Formula, Space group, Case, Functional, Remark, Result, experiment
TiSn2Te6, R-3, -, r2SCAN+rVV10, -, lowest zone-center optical phonon frequency (negative if imaginary) 42.18 cm^-1, -
Sn3Ge2S10, P-3m1, -, r2SCAN+rVV10, -, enthalpy of formation -0.48 eV/atom, -
Ga2Si2S3O3, P1, -, r²SCAN, -, enthalpy of formation -1.38 eV/atom, -
IrSn2, Fm-3m, -, MS0, -, DOS within ~0.2 eV of E_F 0.404 states/eV per atom; Fermi velocity averaged over the Fermi surface 7.988 10⁵ m/s, -
NbTi5N6, P-3m1, -, SevenNet-l3i5 (machine-learned potential), -, mean atomic volume 9.8 Å³ per atom, -
argentous fluoride (AgF), P6_3/mmc, "(0001) biaxial strain, ε_∥ = +2.4%, ε_⊥ = 0", PET-OMat-S (machine-learned potential), without LO-TO splitting, highest Γ-point phonon frequency 272 cm^-1, -
AlInP2, P-4m2, -, GW (G₀W₀@HSE06), -, "calculated direct gap E_g,dir 2.404 eV", "Al0.5In0.5P (alloy, F-43m): smallest direct gap 2.69 eV (film, 5 K)"
IrRu, P-6m2, -, LDA+SOC, -, enthalpy of formation -0.03 eV/atom, -